U3Rh3Sb4 (I-43d): calculated and measured properties

Band gap
- measured: 0 eV (metallic, no gap)
- calculated, DFT (r2SCAN): 0.00 eV
- calculated, hybrid DFT (HSE06): 0.00 eV
- calculated, DFT (PBE): 0.00 eV